When CoRh6Ag (P4/mmm, #123) is calculated with DFT-PBEsol (remark: not the ground state), the average DOS within approximately ±0.4 eV of the Fermi level is 1.481 states/eV per atom, the G_Hill is 116.4 GPa, the polycrystalline Young's modulus (Hill) is 302.2 GPa, the highest Γ-point phonon frequency of the simulation cell is 250.2 cm-1, the maximum site-projected spin moment is 1.779 Bohr magnetons and the Poisson's ratio νH in the Hill approximation is 0.298.

When SnPtS4 (P3m1) is calculated with rev-vdW-DF2, the calculated electronic band gap is 0.7 eV.

When C24H20Si (P-421c, #114) (-1% biaxial strain in the (110) plane) is calculated with r2SCAN+D3(BJ) (remark: doubtful: the cell isn't fully relaxed), the hole effective mass (harmonic mean over directions) is 2.644 m_0, the strain energy Es is 0.106 meV per atom and the half-trace of the in-plane stress tensor (compression negative) is -0.111 GPa.

When SnGe2SiO8 (Cmmm, #65) (+1.6% uniaxial strain along [010]) is calculated with DFT-r2SCAN, the hole effective mass (harmonic mean over directions) is 1.456 m_0, the strain energy Es is 3.086 meV per atom and the σ (uniaxial, tension positive) is 6.830 GPa.

We ran DFT-r2SCAN on Sr3Ca5Ni2S12 (R32, #155) (-2.4% biaxial strain in the (11-20) plane) and found that its hole effective mass (harmonic mean over directions) is 0.630 m_0, its strain energy Es is 8.602 meV per atom and its half-trace of the in-plane stress tensor (compression negative) is -2.588 GPa.

When YFeCd5 (P4/mmm, #123) is calculated with DFT-r2SCAN (remark: not the ground state), the average DOS within approximately ±0.4 eV of the Fermi level is 0.622 states/eV per atom, the maximum site-projected spin moment is 3.009 Bohr magnetons, the Poisson's ratio νH in the Hill approximation is 0.343, the polycrystalline longitudinal sound velocity is 3.492 km s⁻¹, the shear sound speed (polycrystalline) is 1.707 km s⁻¹ and the Debye temperature from elastic constants is 202.4 K.

When MgHgTe2 (Pmn21) (+1.5% uniaxial strain along [010], other dimensions held) is calculated with rSCAN, the calculated minimum vertical band gap is 0.870 eV.

We ran DFT-PBEsol on Cs2HgSe2 (C2/m, #12) (+2.4% biaxial strain in the (001) plane) and found that its strain energy Es is 3.415 meV per atom and its half-trace of the in-plane stress tensor (compression negative) is 0.582 GPa.

When C12H16Cl2AuN4O2 (P-1, #2) (at 4 GPa) is calculated with r2SCAN+D3(BJ), the unit-cell parameter a is 3.442 angstrom, the cell length b is 7.575 angstrom, the c-axis length is 12.12 angstrom, the ρ_calc is 2.750 g/cm^3, the nearest-neighbor distance averaged over all atoms is 1.238 angstrom and the minimum first-shell distance around Cl is 2.500 angstrom.

We ran DFT-r2SCAN on NbW4Mo5 (P4/mmm) and found that its mean atomic volume is 16 Å³/atom.

We ran PET-OMat-S (machine-learned potential) on TiTa2RhAl8 (Pmm2, #25) and found that its G_Hill is 68.58 GPa, its polycrystalline Young's modulus (Hill) is 174.5 GPa, its Poisson's ratio νH in the Hill approximation is 0.272, its polycrystalline longitudinal sound velocity is 5.845 km s⁻¹, its shear sound speed (polycrystalline) is 3.269 km s⁻¹ and its Debye temperature from elastic constants is 432.6 K.

When MgHf3N (Pm-3m, #221) is calculated with DFT (LDA), the E_form is -0.9 eV per atom.

We ran rVV10 on Al2TeSe4 (C2/m) and found that its E_form is -0.6 eV per atom.

When UO3 (P21) is measured, the band gap is 2.17 eV (experimental value quoted from Idriss). We ran DFT-HSE06 on UO3 (P6/mmm, #191) and found that its calculated minimum vertical band gap is 1.837 eV and its median optical transition energy is 5.103 eV.

When CaMgLa2O5 (Immm, #71) is calculated with MACE-MPA-0 (machine-learned potential), the lowest zone-centre optic mode frequency (negative when imaginary) is -162.1 cm-1.

When ScAuPd (P4/mmm, #123) is calculated with DFT-PBEsol, the B0 is 141 GPa.

When CaPb3Ge2O8 (C2, #5) (-1% uniaxial strain along [010]) is calculated with r2SCAN+SOC, the electron band mass is 1.27 m_0.

We ran DFT-PBEsol on V2FeCo3 (C2) (+4.5% biaxial strain in the (001) plane, other dimensions held) and found that its nearest-neighbor distance averaged over all atoms is 2.472 angstrom, its minimum first-shell distance around Co is 2.450 angstrom and its longest Co–neighbour distance in the first coordination sphere is 2.742 angstrom.

In experiments on unstrained BP (zincblende, F-43m), the electron mass is 0.67 m_e (300 K). We ran DFT (LDA) on BP (P63/mmc, #194) (-1.5% biaxial strain in the (0001) plane) and found that its electron band mass is 0.40 m_0.

When Pd4In3 (I4/mmm, #139) is calculated with DFT-PBEsol, the E_form is -0.4 eV per atom.

We ran DFT-PBEsol on GaNbO4 (C2/m, #12) (+0.75% uniaxial strain along [100]) (remark: doubtful) and found that its hole effective mass (harmonic mean over directions) is 2.442 m_0.

When Ta2RuAl3 (P63/mmc, #194) is calculated with MACE-MPA-0 (machine-learned potential), the B0 is 182 GPa.

When EuAuBi (P63/mmc) is calculated with OFR2 (remark: doubtful: the average over energy may be far from the value at the Fermi level itself, and can even change the other way), the average DOS within approximately ±0.2 eV of the Fermi level is 1.264 states/eV per atom and the spin polarization ratio near the Fermi energy is 92.75 %.

When HfTa2CrC4 (C2/m) is calculated with r2SCAN+rVV10, the average DOS within approximately ±0.2 eV of the Fermi level is 0.171 states/eV per atom, the spin polarization ratio near the Fermi energy is -44.81 % and the maximum site-projected spin moment is 2.400 Bohr magnetons.